Computed values

HfO₆Ti₂ (P1) was studied in HSE06, where its theoretical widest gap in the density of states around E_F equals 4.035 eV and its theoretical HOMO-LUMO gap equals 4.035 eV. Within PBEsol, zirconium-site titanium (Ti_{Zr}) in La₂O₆SrZr (R3) (1 in 4) is found to have an energy of substitution of 1.13 eV. Platinum-site cobalt (Co_{Pt}) in NiPt₃Se₈ (R3̄m) (1 in 12) was studied in SevenNet-l3i5 (machine-learned potential) (remark: doubtful: it includes the strain energy of another functional's geometry), where its energy of substitution equals 0.45 eV. Within SCAN, Zr3Nb3Pt2 (R32) (remark: doubtful: it includes the strain energy of another functional's geometry) is found to have an E_form of -0.68 eV atom⁻¹. Hf3Zn2In (P4/mmm) was studied in PBEsol, where its bulk modulus B equals 115 GPa. The (0001) surface of hexagonal TbH3O3 (P63/m) (7.0 Å film) was studied in PBEsol, where its net spin moment equals 0.86 Bohr magnetons per atom. Within HSE06, Tl2ZrCl4Br2 (C2/m) is found to have an E_form of -1.57 eV atom⁻¹. Tellurium-site vanadium (site 3 of 3) in alpha-As₂Te₃ (1 in 18) was studied in PBEsol (remark: doubtful: the moment doesn't fit the electron count, so bands are partly filled on this k-mesh), where its total spin moment per cell equals 1.475 μB and its largest atomic spin magnetic moment equals 1.964 μB. Within GAM, the (110) surface of HfMg₃Ni₄ (P4/mmm) (10.9 Å film) is found to have a density of states N(E) averaged over approximately E_F ± 0.2 eV of 0.638 states/eV per atom. Within WC, Pd substituting for Lu in LuVO4 (C2/c) (1 in 4) (remark: doubtful) is found to have a theoretical widest gap in the density of states around E_F of 1.008 eV. Experimentally, undoped LuVO4 (I41/amd) has a band gap of 3.79 eV (normal-incidence reflectance maximum). A neutral phosphorus vacancy defect (v_{P}) (site 3 of 3) in As₃Nb₇P₅Ta (C2) (32-atom cell) was studied in r2SCAN+D3(BJ)-ATM, where its theoretical HOMO-LUMO gap equals 0.000 eV. SSeSi (P2₁/c) was studied in r2SCAN+D3(BJ), where its average volume per atom equals 25.0 Å3/atom. Within r2SCAN+rVV10, the (112̄0) surface of C₄Cr₂NbTa (R3̄m) (4.6 Å film) is found to have a work function φ of 4.44 eV. Within r2SCAN+SOC, CaIn₇Ir₂ (I4/mmm) (remark: doubtful: it includes the strain energy of another functional's geometry) is found to have an E_form of -0.35 eV atom⁻¹. The (100) surface of FrH₅Rb₄ (Immm) (4.2 Å film) was studied in r2SCAN, where its E_vac − E_CBM equals 0.57 eV. The (100) surface of C₅Hf₄Nb (I4/m) (14.5 Å film) was studied in r2SCAN, where its density of states N(E) averaged over approximately E_F ± 0.2 eV equals 0.191 states/eV per atom. Hf3TiO8 (Immm) was studied in HSE06, where its theoretical energy band gap equals 4.25 eV. As₂Cs₄Mg (R3̄m) was studied in GW (G0W0 from r2SCAN), where its theoretical energy band gap equals 1.32 eV. The (100) surface of Mg₃MnO₄ (I4/mmm) (10.6 Å film) was studied in HSE12 (remark: not the ground state), where its net spin moment equals 0.62 Bohr magnetons per atom. Within HSEsol, aluminum-site gallium (Ga_{Al}) in AlAuLu (P31m) (1 in 9) is found to have a density of states N(E) averaged over approximately E_F ± 0.4 eV of 0.395 states/eV per atom. A neutral P vacancy (site 7 of 7) in In3GaAl3P7 (Cm) (42-atom cell) was studied in HSE06 (remark: doubtful), where its total spin moment per cell equals 0.500 μB and its largest atomic spin magnetic moment equals 0.038 μB. The (100) surface of Ca2Rh2Sb (C2/c) (4.8 Å film) was studied in optPBE-vdW, where its density of states N(E) averaged over approximately E_F ± 0.2 eV equals 0.624 states/eV per atom. Within r2SCAN, γ′-Co₃Ti (remark: doubtful) is found to have a net spin moment of 0.70 Bohr magnetons per atom. Within HSE06, the (110) surface of Ag₂AlMn₂S₆ (C2/m) (9.7 Å film) (remark: doubtful) is found to have a theoretical energy band gap of 0.57 eV.